Calculated properties

crystal & symmetry & system & measured & method & remark & result \\
\hline
NaCl-type lanthanum antimonide & - & - & formation enthalpy -261.1 kJ/mol (300 K, direct-reaction isoperibol calorimetry) & PET-OMat-S (machine-learned potential) & - & formation energy -1.27 eV per atom \\
Pt10FeNi & P2/m, #10 & - & - & PBEsol+DMFT & not the ground state & calculated band gap 0.00 eV \\
WAs & Cmcm, #63 & +3% biaxial strain in the (001) plane & - & PET-OMAD-S (machine-learned potential) & - & energy relative to the unstrained cell 20.23 meV/atom; mean in-plane stress, positive in tension 4.678 GPa \\
InAl4Sb2As3 & I-4m2, #119 & - & - & r²SCAN+SOC & - & formation energy -0.41 eV per atom \\
Mn2FePd9 & P-3m1, #164 & - & - & DFT-r2SCAN & - & net magnetic moment 1.20 μB per atom \\
BaTiV2O8 & P-3m1, #164 & - & - & WC & - & mean electron effective mass 1.01 electron masses \\
Fe2AlB2 & Cmmm & +2.4% uniaxial strain along [100] & unstrained Fe2AlB2 (Cmmm): ordered moment 1.19 μB (powder, for Fe, 2 K, saturation magnetization per Fe atom) & MS-PBEl & - & density of states within about 0.2 eV of the Fermi level 0.218 states/eV per atom; spin polarisation near the Fermi level 19.66 %; largest spin moment on one atom 1.488 μB; energy relative to the unstrained cell 5.898 meV/atom; uniaxial stress, positive in tension 8.834 GPa \\
MnNi3Cu3 & I4mm, #107 & - & - & MACE-MPA-0 (machine-learned potential) & - & volume 11.8 Å³ per atom \\
Nb5Te2 & I4/mmm, #139 & +1% biaxial strain in the (001) plane & - & r²SCAN+D3(BJ) & - & density of states within about 0.2 eV of the Fermi level 0.795 states/eV per atom; mean in-plane stress, positive in tension 2.543 GPa \\
LuSeO3F & P-1, #2 & -1.5% biaxial strain in the (001) plane & - & DFT-PBEsol & - & volume 15.0 Å³ per atom \\
β-tellurium dioxide & - & -1.6% uniaxial strain along [001] & - & rev-vdW-DF2 & doubtful & hole mass (harmonic mean over directions) 1.006 m_e \\
C2H4N4 & P21/c, #14 & at 0.5 GPa & - & rVV10 & - & lowest optical phonon at the zone centre (negative if imaginary) 42.36 cm⁻¹ \\
Au2CdSnS4 & Pmn21, #31 & - & - & WC & doubtful: it includes the strain energy of another functional's geometry & formation energy -0.19 eV per atom \\
titanium monophosphide (TiP) & I41md, #109 & - & - & SOGGA11 & - & volume 16.3 Å³ per atom \\
Ca3Ag2Sn & P4/mmm, #123 & - & - & DFT-HSE06 & without LO-TO splitting & highest zone-center phonon frequency 176 cm⁻¹ \\
Ba2TlSbO6 & R-3, #148 & - & - & DFT-HSE06 & - & calculated band gap 1.61 eV \\
C4H3N3 & Pc & at 6 GPa & - & RS-DDH & - & calculated smallest direct gap 6.566 eV \\
Cd6S2Se3Te & Cm, #8 & +0.8% biaxial strain in the (001) plane & - & SCAN+rVV10 & - & calculated smallest direct gap 0.665 eV \\
MnMoO4 & P4/nbm & on the lattice of CaMoO4 & unstrained MnMoO4 (C2/m): refractive index 2.11 (mean index, strongly birefringent) & DFT-HSE06 & - & onset of strong absorption (10 per μm) 4.202 eV; reflectance at 589 nm 14.92 %; refractive index at 589 nm 2.259; extinction coefficient at 589 nm 0.000; refractive index at 193 nm 2.410; extinction coefficient at 193 nm 1.349 \\
HfCo2P2 & I4/mmm, #139 & - & - & MACE-MPA-0 (machine-learned potential) & - & lowest optical phonon at the zone centre (negative if imaginary) 66.56 cm⁻¹ \\
Pd4Ag2ZnGa & P4/mmm & - & - & DFT-HSE06 & - & volume 15.3 Å³ per atom \\
GaAl4PAs4 & R3m, #160 & - & - & DFT-PBEsol & - & mean electron effective mass 0.33 electron masses \\
Sc4Ag2HgAl & R-3m, #166 & - & - & DFT-PBEsol & - & volume 19.7 Å³ per atom \\
Ba2LaTaO6 & P21/c, #14 & +1.2% biaxial strain in the (010) plane & - & PET-MAD-S 1.6 (machine-learned potential) & doubtful & energy relative to the unstrained cell 3.040 meV/atom; mean in-plane stress, positive in tension 2.500 GPa \\